Simulation summary

Within r2SCAN+rVV10, a (1 1 0)-oriented Zn2HgCs2SiTe6 surface (space group C2/c) is found to have a surface energy of 0.27 J m-2.
LiGe (space group Cmcm) was studied in r2SCAN, where its atomic volume equals 17.0 Å³/atom. As measured, LiGe (I41/a) has a volume of 17.23 Å³/atom (293 K, diffraction).
CaSb2O4 (space group P4_2/mbc) was studied in r2SCAN with the gap of HSE06, with independent particles, where its imaginary part of the film's refractive index at 193 nm equals 0.82 and its real part of the film's complex refractive index at 193 nm equals 1.97.
Within HSE06 with independent particles, cubic ZrOS (wavelength: 193) is found to have an absorption coefficient α at λ = 193 nm from the HSE06 band structure of 115.12 per μm, an independent-particle optical dielectric constant from the HSE06 band structure of 6.31 and an Abbe number from the HSE06 band structure of 18.7.
The (10-14) surface of B8AsP (space group R3m) was studied in r2SCAN+rVV10 (remark: may be polar), where its surface energy equals 2.45 J m-2.
Within r2SCAN, a (10-11)-oriented Ga4CaSr surface (space group P6/mmm) is found to have a work function φ of 2.63 eV.
Ti4B2S3 (space group P-6m2) was studied in r2SCAN, where its G equals 146 GPa and its Young modulus equals 344 GPa.
Ba3MnO8P (space group R3m) (element: O, hole: whole) was studied in r2SCAN, with a whole hole, where its position of the first maximum in the first derivative of the full-core-hole O K-edge XAS spectrum equals 529.4 eV, its position of the lowest-energy peak in the oxygen K-edge X-ray absorption spectrum calculated with a full 1s core hole equals 529.9 eV, its σ_abs at the first O K-edge XAS peak (FCH) equals 0.498 Mb and its position of the oxygen K-edge absorption maximum in the full core-hole (FCH) approximation equals 537.2 eV.
Within HSE06, TiRh2PbO6 (space group C2/m) is found to have a calculated electronic band gap of 2.86 eV.
ZrGeO4 (space group I4_1/amd) was studied in r2SCAN, where its mean linear thermal expansion coefficient at room temperature within the full quasi-harmonic approximation (r2SCAN) equals 2.7 10⁻⁶/K and its r²SCAN fraction of the positive part of CTE(300 K) compensated by modes with γ_i < 0 equals 26 %.
Within HSEsol, Ba8Hf3Zr5O24 (space group R-3m) is found to have a calculated minimum direct band gap of 4.84 eV, a calculated band gap in the presence of spin-orbit coupling of 4.80 eV, a calculated density of 7.16 g/cm3 and an energy above the lowest-energy combination of other phases of 0 meV/atom.
Within r2SCAN, VNbO5 (space group Pnma) is found to have a G of 43 GPa and a Young modulus of 115 GPa.
Within HSE06, AlB3N4 (space group P-43m) is found to have an atomic volume of 6.9 Å³/atom.
Within r2SCAN, a (2 1 0)-oriented Hf5Te4 surface (space group I4/m) is found to have a surface energy of 0.69 J m-2.
Li2CuAl (space group F-43m) was studied in PBEsol, where its bulk modulus equals 59 GPa.
GaSi2P (space group R3m) was studied in an optimally tuned hybrid with spin-orbit coupling, where its calculated electronic band gap equals 1.50 eV.
Ga2In5N7 (space group P3_1) was studied in r2SCAN, where its G equals 67 GPa and its Young modulus equals 176 GPa.
Ta4MoReN4 (space group P4/mmm) was studied in r2SCAN, where its calculated density equals 15.20 g/cm3, its energy above the lowest-energy combination of other phases equals 71 meV/atom, its atomization energy per atom equals 7.43 eV atom⁻¹ and its D(E_F) equals 0.23 per eV per atom.
Within Boltzmann equation in PET-MAD, on a structure that the potential relaxed and DFT didn't, NaCuO2 (space group C2/m) (temperature: 300) is found to have an average κ_L at room temperature (MLIP, BTE) of 16.83 W/m·K, a κ_L along the highest-κ_L direction (BTE, MLIP, 300 K) of 35.06 W/m·K, a lowest directional lattice thermal conductivity at room temperature from the Boltzmann transport equation with a machine-learning interatomic potential of 5.72 W/m·K, a lattice thermal conductivity anisotropy ratio κ_max/κ_min at room temperature (BTE, machine-learned potential) of 6.13, an orientation-averaged phonon thermal conductivity at room temperature excluding phonon-isotope scattering (BTE with MLIP force constants) of 16.96 W/m·K and an average phonon broadening relative to mode frequency at room temperature from the BTE with a machine-learning force field of 2.10 %.
Within r2SCAN, Nb8Ga7InBa16O48 (space group Fm-3m) is found to have a magnetic moment per atom of 0.00 μB/atom.
Within r2SCAN, a (1 0 1)-oriented WTaSrNaO6 surface (space group P4mm) is found to have a surface energy of 1.23 J m-2.
Ag4CuI5 (space group P4/n) was studied in r2SCAN+rVV10, harmonic, where its ω_min at cell-doubling q-points (r2SCAN, negative if imaginary) equals -22 cm-1, its highest Γ-point phonon frequency without LO-TO splitting (r2SCAN) equals 137 cm-1, its lowest Γ-point optical phonon frequency (r2SCAN, negative if imaginary) equals -14 cm-1, its maximum phonon frequency (r2SCAN) equals 140 cm-1 and its most negative vibrational frequency with the r2SCAN meta-GGA (0 if all frequencies are real) equals -22 cm-1.
SnCoFe6 (space group R-3m) was studied in r2SCAN, where its site magnetic moment (max.) equals 2.99 μB, its saturation magnetic polarisation J_s equals 2.06 T, its modulus of the electron spin polarization P(E_F) equals 34 % and its ferromagnetic stabilization energy relative to the lowest competing magnetic order equals 52 meV per magnetic atom.
LiNbWO6 (space group R3) was studied in r2SCAN, where its atomic volume equals 11.7 Å³/atom. Experimentally, LiNbWO6 (P-421m) has a volume of 11.29 Å³/atom (diffraction).
CsGeTe2 (space group P2_1/c) was studied in DD-RSH-CAM with spin-orbit coupling, where its offset of the lowest direct gap above the band gap calculated with DD-RSH-CAM equals 0.07 eV.
Mn2AsF (space group I2_12_12_1) was studied in r2SCAN, where its calculated density equals 5.04 g/cm3, its energy above the lowest-energy combination of other phases equals 179 meV/atom and its atomization energy per atom equals 3.73 eV atom⁻¹.
BiAc2O2 (space group Cmcm) was studied in r2SCAN+rVV10, where its atomic volume equals 25.7 Å³/atom.
Re6RuOs (space group P-3m1) was studied in time-dependent r2SCAN, where its main EELS peak energy (TDDFT) equals 29.1 eV.
Within r2SCAN+U, VCuO2 (space group C2/m) is found to have a calculated density of 5.38 g/cm3.
Within r2SCAN, SnMgAg2Se4 (space group Pc) (temperature: 300) is found to have a LTC in the direction of easiest heat flow at room temperature from the phonon Boltzmann equation at the r2SCAN level of 0.57 W/m·K, a directionally averaged lattice thermal conductivity κ_l at room temperature for a monoisotopic composition (Peierls–Boltzmann equation, r2SCAN) of 0.51 W/m·K, a Γ_4ph/Γ_total of heat-carrying phonons at room temperature (r2SCAN, BTE) of 33.1 %, a cutoff MFP giving half of the total lattice thermal conductivity at room temperature by the BTE with the r2SCAN meta-GGA of 24.2 nm, a lattice contribution to the thermal conductivity along a at room temperature (Boltzmann transport, r2SCAN functional) of 0.52 W/m·K and a b-axis κ_l at room temperature obtained by solving the BTE with the r²SCAN functional of 0.45 W/m·K.
Sc2BeB3 (space group P6/mmm) was studied in r2SCAN, where its bulk modulus equals 158 GPa.
Within r2SCAN+rVV10, RhNbGe (space group P-62m) is found to have a G of 88 GPa and a Young modulus of 232 GPa.